Calculated properties

monoclinic hafnium dioxide (+4.5% shear strain between [100] and [010]) was studied in HISS+SOC, where its calculated energy gap equals 6.5 eV. Experimentally, unstrained HfO2 (monoclinic, P21/c) has a band gap of 6.0 eV (approximate).
Within rVV10, Li$_2$ReCl$_6$ (R$\bar{3}$) is found to have a calculated energy gap of 1.0 eV.
Within hybrid DFT (HSE06), Sn2Pb3Si3 (Amm2) is found to have a calculated energy gap of 0.0 eV.
Within hybrid DFT (HSE06), TaRu$_5$Si$_4$ (P4/mmm) (at 4 GPa) is found to have a calculated energy gap of 0.0 eV.
Within r2SCAN+D3(BJ)-ATM, ordered Sr$_{0.5}$Ca$_{1.5}$NF (R$\bar{3}$m) is found to have a calculated energy gap of 2.0 eV.
Within DFT (LDA), BaLuO$_6$Br (P312) (at 3 GPa) is found to have a calculated energy gap of 1.0 eV.
TiSe$_2$ (titanium diselenide) (P6$_3$mc) (+1.6% biaxial strain in the (0001) plane) was studied in PBEsol+DMFT, where its calculated energy gap equals 0.0 eV. As measured, unstrained TiSe2 (P-3m1) has a band gap of 0.07 eV.
BaHfN$_2$ (I$\bar{4}$2d) was studied in RS-DDH, where its calculated energy gap equals 3.3 eV. As measured, BaHfN2 (P4/nmm) has a band gap of 2.17 eV (polycrystal, optical absorption edge).
CdCN$_2$ (cadmium cyanamide) (I$\bar{4}$2d) (-1.5% biaxial strain in the (100) plane) was studied in HISS, where its calculated energy gap equals 4.5 eV.
Within DFT (PBEsol), tetragonal potassium azide (-3% uniaxial strain along [100], other dimensions held) is found to have a calculated energy gap of 4.2 eV.
ordered In$_{0.75}$Al$_{0.25}$P$_{0.25}$As$_{0.75}$ (R3m) (-3% uniaxial strain along [1-100]) was studied in hybrid DFT (HSE06), where its calculated energy gap equals 0.9 eV.
Be3Zn2SeTe4 (R3m) was studied in hybrid DFT (HSE06), where its calculated energy gap equals 2.1 eV.
CaCdF$_4$ (P4/mmm) was studied in DFT (r2SCAN), where its calculated energy gap equals 4.9 eV.
Within DD-PBE0, ordered Sc$_{0.5}$Al$_{0.5}$N (P4/mmm) (at 6 GPa) is found to have a calculated energy gap of 1.3 eV.
γ-CuTi-type TiAg (+2.4% uniaxial strain along [110]) was studied in DFT (r2SCAN), where its calculated energy gap equals 0.0 eV.
Within hybrid DFT (HSE06), In2CO (I-42d) is found to have a calculated energy gap of 0.7 eV.
NiGaO$_3$ (P6$_3$/mmc) (-1% biaxial strain in the (11-20) plane) was studied in DFT (PBEsol), where its calculated energy gap equals 0.0 eV.
CsZnBiF6 (P312) (-1.5% biaxial strain in the (10-10) plane) was studied in r2SCANh, where its calculated energy gap equals 5.8 eV.
Within HSE06+D3(BJ), Sb2N2TeSe (P-1) (remark: doubtful: the cell isn't fully relaxed) is found to have a calculated energy gap of 1.2 eV.
Within evGW0@r2SCAN, Al$_2$S$_3$ (aluminium sulphide) (Pbcn) (on the lattice of Ga2S3) is found to have a calculated energy gap of 3.9 eV. Experiment gives unstrained Al2S3 (wurtzite) a band gap of 4.1 eV (298 K).
Ca2Ir2AlSi (P4mm) was studied in revTPSS, where its calculated energy gap equals 0.0 eV.
Within DFT (PBEsol), TiMnMo (Imma) is found to have a calculated energy gap of 0.0 eV.
Within hybrid DFT (HSE06), Fe$_2$CoPtNi$_2$ (P4mm) (-0.8% biaxial strain in the (110) plane) (remark: doubtful: it relaxed to a cell whose proportions differ from the given one's by over 8%) is found to have a calculated energy gap of 0.0 eV.
ordered AgGaS$_{1.5}$Te$_{0.5}$ (C2) (+1.5% biaxial strain in the (010) plane) was studied in hybrid DFT (HSE06), where its calculated energy gap equals 1.9 eV.